PBEsol gives Zr₃AsTe₃ [P2₁/m, no. 11] a volume of 25 Å³/atom.
HSE06 predicts that potassium digermanate [Cc, no. 9] has a volume of 17 Å³/atom.
r2SCAN predicts that Y3MgN2 [P63/mmc] has a volume of 20 Å³/atom.
r2SCAN gives ordered In₀.₂₅Ga₁.₇₅Si₂O₇ [P1, no. 1] a volume of 11 Å³/atom.
r2SCAN gives TiPtZn2 [Fm-3m] a volume of 14 Å³/atom.
HSE06 predicts that SbP₃O₉ [Cc, no. 9] has a volume of 15 Å³/atom.
r2SCAN gives RbAg₃Sb₂ [C2/m, no. 12] a volume of 27 Å³/atom.
r2SCAN+rVV10 predicts that Ta₃MoS₈ [Cm, no. 8] has a volume of 19 Å³/atom.
r2SCAN+rVV10 gives Rb4MgBr6 [R-3c] a volume of 35 Å³/atom.
r2SCAN gives SrCaGe [Pnma, no. 62] a volume of 30 Å³/atom. In experiments on it, the volume is 30.77 Å³/atom (diffraction).
r2SCAN+rVV10 gives Ba₃Te₄O₁₁ [P1̄, no. 2] a volume of 18 Å³/atom. When it is measured, the volume is 18.23 Å³/atom (diffraction).
r2SCAN+rVV10 predicts that Mg₃NF₃ [Pm3̄m, no. 221] has a volume of 11 Å³/atom. Experimentally, it has a volume of 10.71 Å³/atom (diffraction).